Cs3GeSe3 (C2/c): theory against experiment

Volume
- expt.: 37.58 Å³/atom (293 K, diffraction)
- calculated, r2SCAN+rVV10: 36.82 Å³/atom